Computed values

When IrAgCu₂Al₄ (space group Cmm2, orthorhombic) (on the lattice of IrCoCu2Al4) is calculated with WC, the computed band gap is 0.0 eV. We ran PET-MAD-S 1.6 (machine-learned potential) on ZrVSn (space group I4/mmm) and found that its elastic constant C44 is 62.95 GPa and its Poisson's ratio (Hill average) is 0.327. We ran PBEsol on WNi (space group Cmcm) and found that its volume is 13 Å³/atom. When aluminium nitride (AlN) (space group F-43m, cubic) is calculated with LDA (remark: without LO-TO splitting), the top optical phonon is 667 cm-1. Measurements on AlN (F-43m) find a highest zone-centre phonon of 646 cm⁻¹ (film, infrared spectroscopic ellipsometry).